Simulation summary

Crystal, Symmetry, System, Method, V/N [Å^3/atom], observed
ordered Cd0.5Zn0.5S, P3m1, -, SevenNet-l3i5+D3(BJ) (machine-learned potential), 22, -
Bi2Te2Se, R-3m, -3% biaxial strain in the (0001) plane, GFN1-xTB (tight binding), 28, -
TaSiC2, P63mc, -, DFT (PBEsol), 12, -
NbW3S4Se4, Pm, -1.5% [010] uniaxial strain, PBE+D3(BJ), 19, -
ZrTiS4, P-4m2, at 12 GPa, PET-OMat-S (machine-learned potential), 18, -
MgZn3O4, P3m1, at 6 GPa, DFT (PBEsol), 11, -
ordered Sn0.25Si0.75O2, C2, -, rigid-ion Morse (force field), 15, -
ordered Rb0.5K0.5SbO3, P4/mmm, -, DFT (PBE), 14, -
InSe, I4/mcm, -3% [001] uniaxial strain, rev-vdW-DF2, 28, -
PbZrO3, I4/mcm, -, DFT (PBE), 14, "PbZrO3 (Pbam): volume = 14.25 Å³/atom (300 K, diffraction)"
BaCaNI, Pmm2, at 1 GPa, DFT (PBE), 34, -
ZrSi7C8, Pm, -, DFT (PBE), 11, -
Hf3Ge3N8, R3, -, DFT (PBEsol), 13, -
InGaScAlO6, R3, -, MACE-MPA-0 (machine-learned potential), 11, -
cubic CsPbF3, Pm-3m, -, DFT (PBEsol), 22, volume = 22.12 Å³/atom (diffraction)
CdSeO4, Cmcm, +1.5% [100] uniaxial strain, r2SCAN meta-GGA, 14, -
In2AlP3, P3m1, biaxially strained by +1% in the (11-20) plane, PET-OMat-S (machine-learned potential), 25, -
tetragonal BaTiO3, -, -2% [100] uniaxial strain, SevenNet-l3i5 (machine-learned potential), 13, unstrained BaTiO3 (P4mm): volume = 12.86 Å³/atom (diffraction)
ordered Cd0.5Hg0.5S0.5Te0.5, P3m1, biaxially strained by +2% in the (0001) plane, DFT (PBEsol), 30, -
ordered MgGe0.5Si0.5O3, R3, biaxially strained by -3.6% in the (0001) plane, rigid-ion Morse (force field), 9, -
R8 Ge, R-3, -, DFT (PBE), 22, "Ge (Fd-3m): volume = 22.63 Å³/atom (298 K, diffraction)"
VMo3N4, P-3m1, -, PET-OMat-S (machine-learned potential), 10, -
GeTeSe4, Cmmm, pressurized to 6 GPa, DFT (PBEsol), 24, -
Au2PdIn3Sn6, Cm, biaxially strained by +0.75% in the (100) plane, DFT (PBEsol), 25, -
Ag6SiMoO8, R3, biaxially strained by +1.5% in the (10-10) plane, DFT (PBE), 16, -
Cu2O, Pn-3m, -1.2% biaxial strain in the (001) plane, AM05, 13, unstrained Cu2O (Pn-3m): volume = 12.97 Å³/atom (diffraction)
CdMg5Te6, C2, +2% uniaxial strain along [010], PET-MAD-S 1.6 (machine-learned potential), 27, -
AgCu3O2, R-3m, pressurized to 4 GPa, DFT (PBE), 14, -
NaLaTi2O6, P4/mmm, -, DFT (PBEsol), 12, -
Co3Au3O8, R32, -, DFT (PBEsol), 12, -
TiSiC2, P63mc, -, DFT (PBEsol), 12, -
ordered Sn0.5Ge0.5O2, Cmmm, -, SevenNet-0 (machine-learned potential), 11, -